Simulation summary

Cu2HgGeTe3Se (Cm, monoclinic); r2SCAN meta-GGA; energy of formation: -0.2 eV/atom
MgCdZn5O7 (R3m, rhombohedral); DFT-LDA; hole mass (harmonic mean over directions): 0.857 m_e
TiS2 (P42/mnm, tetragonal), at 4 GPa; DFT (PBEsol); volume: 18 Å³/atom; vs experimental value: TiS2 (C2/m) at ambient pressure: volume 39.12 Å³/atom (diffraction)
ZrNbRuC (P63mc); MACE-MPA-0 (machine-learned potential); volume: 15 Å³/atom